Task: estimate the r2SCAN result for Zn incorporated on the Al sublattice (Zn_Al) in cubic Al2CuIr in Fm-3m (substitution level 1/16).
Answer: near-Fermi-level density of states (DOS, window half-width ≈ 0.4 eV) 0.353 states/eV per atom

Q: What does r2SCAN give for the hexagonal SnGe (10-10) surface in P63mc (hydrogen-terminated film, 3.7 Å thick)?
A: The calculated band gap is 1.45 eV.

Q: What does PBEsol+DMFT give for the tetragonal Al4Cr (100) surface in I4/m (9.7-Å-thick slab)?
A: The maximum PM-phase persistent d-shell moment is 2.507 μB and the instantaneous d-shell moment (maximum over sites) is 3.042 μB.

Task: estimate the MACE-MPA-0 (machine-learned potential) result for a neutral B vacancy in YFe2BSi in I4mm (25-atom cell, from the pure elements).
Answer: defect formation energy 2.26 eV

Task: estimate the PET-OMAD-S (machine-learned potential) result for monoclinic CdMgSSe in Cm.
Answer: bulk modulus B0 52 GPa

Task: estimate the HSE06 result for tetragonal IrRuLaP2 in I-4m2.
Answer: calculated band gap 0.00 eV

Q: What does r2SCAN give for Rh substituting for Co in Hf3Co2Cu3 in P31m (1 in 6)?
A: The cell parameter a is 6.670 Å, the c lattice constant is 3.206 Å, the mean distance between the dopant and its 9 nearest neighbours is 2.670 Å and the relative change in volume per atom is 1.563 %.

Task: estimate the r2SCAN result for the neutral Se vacancy (V_Se) (site 1 of 2) in orthorhombic Pb3MgS2Se2 in Pmm2 (32 atoms/cell).
Answer: average outward relaxation of the first-neighbor shell around the defect -0.042 Å and max. displacement of host atoms 0.315 Å

Q: What does r2SCAN give for the trigonal CuMgNaF6 (11-20) surface in P312 (5.1-Å-thick slab) (remark: doubtful: the run may have ended in a false, metastable or unconverged electronic or spin state)?
A: The electron affinity (EA) is 7.66 eV.

Q: What does HSE06 give for a neutral Cd-on-Mg antisite (site 1 of 2) in Mg2Cd2Se3Te in Cm (32-atom cell)?
A: The average outward relaxation of the first-neighbor shell around the defect is 0.062 Å and the max. displacement of host atoms is 0.070 Å.

Task: estimate the MS-B86bl result for a neutral Zr interstitial (Zr_i) in orthorhombic Ti2ZrBa3O9 in Amm2 (relative to the pure elements, supercell of 30 atoms) (remark: doubtful: it includes the strain energy of another functional's geometry).
Answer: defect formation energy 6.44 eV

Q: What does r2SCAN give for Zn substituting for Sn in Ti3Sn in Pm-3m (1 in 8)?
A: The near-Fermi-level density of states (DOS, window half-width ≈ 0.4 eV) is 1.321 states/eV per atom.

Q: What does LDA give for the (10-11) surface of LaCu2P2 in P-3m1 (12.1 Å film) (remark: doubtful: it includes the strain energy of another functional's geometry)?
A: The E_surf is 0.77 J m-2.

As measured, PtU2C2 (I4/mmm) has a band gap of 0 eV (tetragonal, a metal, no gap).
Q: What does HSE06 give for tetragonal PtU2C2 in I4/mmm?
A: The calculated band gap is 0.00 eV.

Q: What does PET-OMat-S (machine-learned potential) give for the neutral La vacancy (V_La) (next to 3 Pd and 4 Zn) in monoclinic ZnPdLa2 in P21/m (relative to the pure elements, supercell of 32 atoms)?
A: The defect formation energy is 1.87 eV.

Task: estimate the TPSS result for rhombohedral BiPt4Sb3As4 in R3 (remark: doubtful: it includes the strain energy of another functional's geometry).
Answer: PtSbAs–PtBiAs mixing energy (P213 endmembers as reference) 5.876 meV per atom

Q: What does r2SCAN give for the tetragonal In2SbBi (110) surface in I-42d (7.0-Å-thick slab)?
A: The nearest-neighbor distance averaged over all atoms is 2.860 Å, the film thickness (nucleus to nucleus) is 5.352 Å and the minimum atomic pair distance r_min is 2.830 Å.

Task: estimate the r2SCAN result for Sc6Pt4AlGa in C2/m.
Answer: average nearest-neighbor distance around Al (CN = 12) 2.962 Å and average nearest-neighbor distance around Ga (CN = 12) 2.978 Å

When AlCuO2 (P63/mmc) is measured, the volume is 9.99 Å³/atom (diffraction).
Q: What does r²SCAN+D3(BJ) give for 2H-AlCuO2?
A: The atomic volume is 9.8 Å³ per atom.

Q: What does PET-OMat-S (machine-learned potential) give for Zr6CuGaGe in P-6?
A: The atomic volume is 20.2 Å³ per atom.

Task: estimate the WC result for the (110) surface of TaRuAu in I4mm (11.7 Å film).
Answer: vacuum work function 4.85 eV

Q: What does HSE06 give for tetragonal SnGa2Au5La in P4/mmm?
A: The near-Fermi-level density of states (DOS, window half-width ≈ 0.4 eV) is 0.338 states/eV per atom.

Q: What does BLYP give for a neutral Ge vacancy in Hf2TaGe2 in P4/mbm (30-atom cell)?
A: The near-Fermi-level density of states (DOS, window half-width ≈ 0.4 eV) is 0.578 states/eV per atom.

Task: estimate the PBEsol result for the orthorhombic Zn2BeSSe2 (100) surface in Imm2 (3.8-Å-thick slab).
Answer: E_surf 0.37 J m-2